DFT results

| Compound | Space group | System | Theory | Remark | Result | measured |
|---|---|---|---|---|---|---|
| LaMnGe | P4/nmm | - | HSE | doubtful; without LO-TO splitting | ω_max(Γ) 191 cm⁻¹ | - |
| trigonal Mo1 V5 | P-3m1 | -1.2% isotropic strain within the (0001) plane | r²SCAN | - | calculated electronic band gap 0.00 eV | - |
| ZnAl3 | P-6m2 | - | HSE | - | Debye temperature from elastic constants 287.0 K | - |
| orthorhombic Hg4 Mg1 S1 Te4 | Imm2 | - | GGA-PBEsol | - | compression modulus 43 GPa | - |
| rhombohedral ordered Ge0.4Si0.6 | R-3m | - | GGA-PBEsol | doubtful | lattice contribution to the c-axis thermal conductivity at 300 K 44.84 W/(m·K) | - |
| infinite-layer SrCuO2 | P4/mmm | - | RPA@r2SCAN | - | formation energy -1.91 eV atom⁻¹ | - |
| hexagonal Ca1 Pd1 Te1 | P-6m2 | at the lattice parameters of SrPdTe | GGA-PBEsol | - | e-ph resistivity at 300 K (I ∥ ab) 104.7 micro-ohm cm; phonon-limited resistivity along the c axis at 300 K 113.0 micro-ohm cm; electron-phonon coupling strength λ 0.428; electronic mean free path ℓ at 300 K 5.115 nm | - |
| TaNbSb2 | Pmm2 | - | PET-MAD-S 1.6 (machine-learned potential) | - | compression modulus 119 GPa | - |
| zinc-blende GaAs | F-43m | - | HSE | - | cell volume per atom 22.9 Å³ per atom | volume = 22.59 Å³/atom (diffraction) |
| orthorhombic Al2 Nb1 Ru3 | Cmmm | - | HSE | - | formation energy -0.87 eV atom⁻¹ | - |
| monoclinic Br4 I2 In1 Mg1 Tl1 | C2 | - | GGA-PBEsol | without LO-TO splitting | ω_max(Γ) 237 cm⁻¹ | - |
| monoclinic As1 La4 P1 Sb2 | P2/m | - | r²SCAN | - | lowest zone-centre optic mode frequency (negative when imaginary) 69.67 cm⁻¹ | - |
| monoclinic Hg1 S2 Se2 Zn3 | Pm | uniaxial strain ε = +1% along [100] | r²SCAN | - | strain-induced change in total energy 0.724 meV/atom; σ (uniaxial, tension positive) 1.024 GPa | - |
| orthorhombic Cd3 Mg2 S4 Se1 | Imm2 | -0.75% isotropic strain within the (001) plane | GGA-PBEsol | - | lowest zone-centre optic mode frequency (negative when imaginary) 37.85 cm⁻¹; average electronic part of the relative permittivity 5.479; long-wavelength refractive index n∞ averaged over polarisation directions 2.341 | - |
| monoclinic Ca4 Pd1 Pt1 | C2/m | - | r²SCAN | - | cell volume per atom 32.5 Å³ per atom | - |
| orthorhombic Ga2 N1 Sb1 | Pmc2_1 | +2.4% uniaxial deformation along [100], cell otherwise fixed | HISS | - | DOS within ~0.2 eV of EF 0.092 states/eV per atom; strain-induced change in total energy 5.308 meV/atom; σ (uniaxial, tension positive) 3.736 GPa | - |
| Sn6Se2TeS3 | C2 | - | PET-MAD-S 1.6 (machine-learned potential) | - | formation energy -0.38 eV atom⁻¹ | - |
| trigonal Al3 Bi2 P1 | P3m1 | - | r²SCAN | - | formation energy -0.13 eV atom⁻¹ | - |
| trigonal I6 Li1 Rb1 Te1 | P312 | - | r²SCAN | doubtful | hole conductivity effective mass (directional harmonic mean) 3.060 m0 | - |
| rhombohedral Al1 N1 | R3m | uniaxial strain ε = +0.8% along [0001] | PBEsol+D3(BJ) | - | cell volume per atom 10.4 Å³ per atom | unstrained Al1 N1 (P63mc): volume = 10.43 Å³/atom (diffraction) |
| tetragonal Hf1 O8 Sn3 | P-4m2 | - | GGA-PBEsol | - | lowest zone-centre optic mode frequency (negative when imaginary) 43.79 cm⁻¹; average electronic part of the relative permittivity 4.200; long-wavelength refractive index n∞ averaged over polarisation directions 2.050; birefringence (ne − no) 0.023 | - |
| coesite (SiO2) | - | - | r²SCAN | - | a-axis lattice constant 7.148 angstrom; b 12.40 angstrom; lattice parameter c 7.134 angstrom; volumetric mass density 2.903 g/cc; mean nearest-neighbour distance 1.611 angstrom; lattice parameter β (conventional cell) 119.6 deg | a = 7.143, c = 12.36 Å (coesite, 296 K, monoclinic setting with gamma = 120 deg, X-ray diffraction, on the paper's own axes), density = 2270 kg/m³ (α tridymite) |
| trigonal Mo1 Nb1 S3 Se1 | P3m1 | uniaxial strain ε = +1.5% along [11-20] | rVV10 | - | lowest zone-centre optic mode frequency (negative when imaginary) 22.62 cm⁻¹ | - |
| monoclinic Al3 In1 N1 P3 | Cm | - | r²SCAN | - | volumetric mass density 3.330 g/cc; mean nearest-neighbour distance 2.161 angstrom; a-axis lattice constant 12.37 angstrom; b 3.800 angstrom; lattice parameter c 6.519 angstrom; lattice parameter β (conventional cell) 99.85 deg | - |